DFT results

NaBiTi2O6 (sodium bismuth titanium oxide) (P4mm, #99) by PBE (remark: doubtful: it relaxed to a cell whose proportions differ from the given one's by over 8%) -> calculated minimum direct energy gap 2.450 eV; vs experiment: Bi0.5Na0.5TiO3 (rhombohedral perovskite, R3c): band gap 3.07 eV (powder, UV-vis absorption)
NbVO5 (niobium vanadium oxide) (Pmn2_1, #31), -3% uniaxial strain along [010], other dimensions held by r2SCAN -> nearest-neighbor distance averaged over all atoms 1.769 angstrom, min. Nb–1NN distance 1.787 angstrom, first-shell Nb bond distance (max.) 1.939 angstrom